DFT results

Mn2Ni [Immm], (110) surface, slab: large | DFT (r2SCAN) | r²SCAN adsorption energy of O -0.90 eV
Sr$_{3}$Al$_{2}$N$_{4}$ (strontium aluminum nitride) [No. 52] | HSE06 with spin-orbit coupling | E$_{g}$,dir − E$_{g}$ (HSE06+SOC) 0.06 eV | SOC-induced band gap narrowing (HSE06) 0.00 eV
intermetallic HfIrCu(131) slab [No. 63] | DFT (r2SCAN) | E$_{surf}$ 2.15 J/m²
Ga15CrSi16O48 [Cm] | PBE0 | ΔH$_{f}$ -2.36 eV/atom
CuAsTe [No. 62] | r2SCANh | density 5.98 g/cm3 | decomposition energy ΔE$_{d}$ (compound minus competing phases) -12 meV per atom
Ca$_{16}$SnV$_{15}$O$_{48}$ (calcium tin vanadium oxide) [No. 2] | r2SCAN+U | ΔH$_{f}$ -2.92 eV/atom
FeP$_{4}$ (iron phosphide) [No. 20] | r2SCAN+rVV10 | average volume per atom 14.0 A^3/atom [experimental value: volume 14.13 Å³/atom (diffraction)]
intermetallic Ce$_{3}$Al [No. 194] | DFT (r2SCAN) (remark: the magnetic order is undecided) | magnetic moment 0.00 Bohr magnetons per atom
intermetallic La$_{27}$Pt$_{17}$Pb [No. 1] | DFT (r2SCAN) | average volume per atom 28.4 A^3/atom
GdLu3O6 [Ibca] | DFT (r2SCAN) | bulk modulus B$_{0}$ 157 GPa
Rb$_{3}$ScV$_{2}$O$_{8}$ (rubidium scandium vanadium oxide) [No. 164] | r2SCAN+rVV10 | average volume per atom 16.1 A^3/atom
Sr8Mn4Ge7SiO4S24 [Cm] | r2SCANh | r2SCANh band gap 3.36 eV
Pt3Bi4Te2 [P21] | r2SCAN+rVV10 | magnetic moment 0.00 Bohr magnetons per atom
K$_{2}$B$_{4}$O$_{7}$ [No. 2] | DFT (r2SCAN) | density 2.50 g/cm3 | decomposition energy ΔE$_{d}$ (compound minus competing phases) -19 meV per atom | E$_{coh}$ 6.13 eV/atom
Sr2TiO4 [Pbam] | hybrid DFT (HSE06) | computed lowest direct bandgap 4.27 eV | computed band gap with SOC 4.27 eV [experimental value: Sr2TiO4 (Ruddlesden-Popper n=1 layered perovskite, tetragonal, I4/mmm): band gap 3.33 eV (powder, UV-Vis diffuse reflectance)]
ordered GeSe$_{0.2}$S$_{0.8}$ [No. 12] | r2SCAN+rVV10 | ΔH$_{f}$ -0.17 eV/atom
Rh$_{16}$Pt$_{7}$Ge (rhodium platinum germanide) [No. 8], (10$\bar{1}$) face | DFT (r2SCAN) | E$_{surf}$ 2.40 J/m²
Hf$_{3}$Se$_{2}$ (hafnium selenide) [No. 139] | DFT (r2SCAN) | ΔH$_{f}$ -1.07 eV/atom
wurtzite-derived ZnTiN$_{2}$, neutral missing N atom | r2SCANh | total magnetic moment change ΔM upon vacancy formation 1 μB
Sr$_{8}$Hf$_{7}$VN$_{16}$ (strontium hafnium vanadium nitride) [No. 12] | r2SCANh | computed band gap 1.07 eV
Zn$_{4}$B$_{6}$O$_{12}$Se [No. 217] | r2SCAN+rVV10 | magnetic moment 0.00 Bohr magnetons per atom
Co$_{4}$GaGe$_{3}$ (cobalt gallium germanide) [No. 146], (2$\bar{1}$$\bar{1}$3) face | RPBE | E$_{surf}$ 1.19 J/m²
ordered GdGa$_{0.875}$Al$_{0.125}$O$_{3}$(20$\bar{3}$) slab [No. 2] | DFT (r2SCAN) | ionisation energy 6.46 eV
Hg17Be15Te32 [I-4], no spin | HSEsol | ΔH$_{f}$ -0.36 eV/atom